First-principles data

Within SevenNet-0 (machine-learned potential), Hf2SnTiO8 [Cmm2] (remark: without LO-TO splitting) is found to have a highest-frequency Γ mode without LO–TO splitting of 745 cm-1. Within DFT-HSE06, LaYCN2O2 [P3m1] (at 10 GPa) (remark: without LO-TO splitting) is found to have a highest-frequency Γ mode without LO–TO splitting of 2211 cm-1. Within DFT-PBEsol, tetragonal ZrBaO3 [I4/mcm] (-1.5% (001) biaxial strain) (remark: without LO-TO splitting) is found to have a highest-frequency Γ mode without LO–TO splitting of 803 cm-1. Experimentally, unstrained ZrBaO3 (cubic perovskite, Pm-3m) has a highest zone-centre phonon of 516 cm⁻¹ (single crystal, infrared reflectivity with Kramers-Kronig analysis). Within PET-OMat-S (machine-learned potential), tetragonal Cu3Rh2 [I4/mmm] (remark: without LO-TO splitting) is found to have a highest-frequency Γ mode without LO–TO splitting of 242 cm-1. Within PET-MAD-S 1.6 (machine-learned potential), trigonal AlLiTe2 [P-3m1] (remark: without LO-TO splitting) is found to have a highest-frequency Γ mode without LO–TO splitting of 311 cm-1. orthorhombic CdHg4Se2Te3 [Imm2] was studied in DFT-PBEsol (remark: without LO-TO splitting), where its highest-frequency Γ mode without LO–TO splitting equals 171 cm-1. Within DFT-PBEsol, Cs3Au2Br [Immm] (remark: without LO-TO splitting) is found to have a highest-frequency Γ mode without LO–TO splitting of 79 cm-1. orthorhombic NbO2At [Cmcm] was studied in r2SCAN+D3(BJ) (remark: without LO-TO splitting), where its highest-frequency Γ mode without LO–TO splitting equals 731 cm-1.